DFT results

| Crystal | Space group | Case | Method | Remark | Result | measured |
|---|---|---|---|---|---|---|
| Mg₂CdZnO₄ (magnesium cadmium zinc oxide) | P4mm | - | MACE-MPA-0 (machine-learned potential) | - | volume 11.1 Å³ per atom | - |
| Sr2ZrNbO6 | P4/mmm | at 8 GPa | DFT (PBEsol) | - | density of states within about 0.2 eV of the Fermi level 0.208 states/eV per atom | - |
| gold(I) sulfide | Pn3̄m | at 3 GPa | SevenNet-0+D3(BJ) (machine-learned potential) | - | volume 23.3 Å³ per atom | Au2S (Pn-3m) at ambient pressure: volume = 21.09 Å³/atom (diffraction) |
| Cs3HoBr6 | Fm-3m | at 1.5 GPa | DFT (PBEsol) | doubtful | mean electron mass 7.21 electron masses | - |